First-principles data

* Ta4ZnC2P (space group P-6m2, #187): DFT-PBEsol (remark: without LO-TO splitting) ω_max(Γ) 668 cm⁻¹
* Sc2RuIn (space group P4/mmm, #123), P = 6 GPa: PBEsol+DMFT maximum long-time d-shell magnetic moment in the paramagnetic phase 0.000 μ_B, max. instantaneous d moment 1.446 μ_B, mass enhancement factor 1.026
* SnGeSTe (space group R3m): DFT (LDA) calculated lowest direct band-gap energy E_dir 0.200 eV
* Sr2PbO4 (strontium orthoplumbate) (space group Pbam, #55): optB88-vdW calculated lowest direct band-gap energy E_dir 1.695 eV [experimental value: band gap = 1.75 eV (orthorhombic Pbam, powder, 300 K, UV-Vis diffuse reflectance)]
* TaF4 (tantalum tetrafluoride) (space group I4/mmm, #139): r²SCAN+D3(BJ) lattice parameter a 4.065 Å, ρ 6.551 g cm⁻³, average nearest-neighbor distance ⟨d_NN⟩ 1.942 Å, d_min(F–first shell) 1.881 Å, longest F bond length in the first coordination shell 2.032 Å
* AuO2F6 (space group P-1): SCAN+rVV10 total magnetic moment per atom 0.11 μB/atom
* PtPb2 (space group Fm-3m, #225): DFT-HSE06 (remark: without LO-TO splitting) ω_max(Γ) 102 cm⁻¹
* Al5N2As3 (space group Cm): AM05 average DOS within approximately ±0.2 eV of the Fermi level 0.047 states/eV per atom
* ordered Sn0.4Si0.4Ge0.2 (space group R3m, #160), [0001] axis strained uniaxially by -2.4%: optB88-vdW cell volume per atom 26.9 Å3/atom
* MgV2S5O (space group Cm): DFT-PBEsol v_t (polycrystal) 1.944 km s⁻¹, elastic Debye temperature θ_D 243.7 K
* Mg2RuIn (space group Imm2): r²SCAN-L average DOS within approximately ±0.2 eV of the Fermi level 0.300 states/eV per atom, Fermi velocity averaged over the Fermi surface 4.495 10⁵ m/s, orientationally averaged unscreened plasma frequency 3.258 eV, product of resistivity and electron mean free path, averaged over directions 25.58 10⁻¹⁶ Ω m²
* Cu2CdSiSeTe3 (space group Cm, #8), [100] axis strained uniaxially by -1%: DFT-r2SCAN cell volume per atom 26.4 Å3/atom
* Ti6Fe4ZnIn (space group I4/mmm, #139): DFT-PBEsol v_L (polycrystal) 6.089 km s⁻¹, v_t (polycrystal) 3.217 km s⁻¹, elastic Debye temperature θ_D 445.6 K
* SrCuO6I (space group P312, #149), [1-100] axis strained uniaxially by -0.75%: DFT-HSE06 (remark: doubtful: two programs disagree under PBEsol) total magnetic moment per atom 0.22 μB/atom
* Cs2PdBr4 (cesium tetrabromopalladate(II)) (space group I4/mmm, #139), fixed Rb2PdBr4 cell: DFT-r2SCAN (remark: without LO-TO splitting) ω_max(Γ) 244 cm⁻¹
* half-Heusler lanthanum platinum bismuthide: DFT-PBEsol max. Γ phonon freq. (computed cell) 150.3 cm⁻¹
* Li4SrBi2 (space group R-3m, #166): DFT-PBEsol direction-averaged hole mass m_h (harmonic mean) 0.170 m_e, G_VRH 23.68 GPa, VRH-averaged elastic modulus E 55.75 GPa, C11 71.11 GPa, C12 11.77 GPa
* Zr2TeSe6 (space group C2/m, #12): HSEsol calculated VBM–CBM gap 1.15 eV
* NaBaSrO6I (space group R3, #146): DFT-PBEsol K_0 49 GPa
* Fr2MoOI5 (space group I4mm, #107), [110] axis strained uniaxially by -4.5%: DFT-PBEsol (remark: not the ground state) cell volume per atom 40.4 Å3/atom
* Sn3NO4F3 (space group R3, #146), P = 5 GPa: DFT-HSE06 cell volume per atom 15.0 Å3/atom
* LiAgIn2Se4 (space group I-4, #82): HSE12s elastic Debye temperature θ_D 195.1 K
* Mg6GeO8 (space group Fm-3m): TPSS electron effective mass 0.35 m_e
* InGaAl2O6 (space group R-3, #148), [0001] axis strained uniaxially by -1%: DFT-PBEsol elastic strain energy 0.841 meV atom⁻¹, σ (uniaxial, tension positive) -2.551 GPa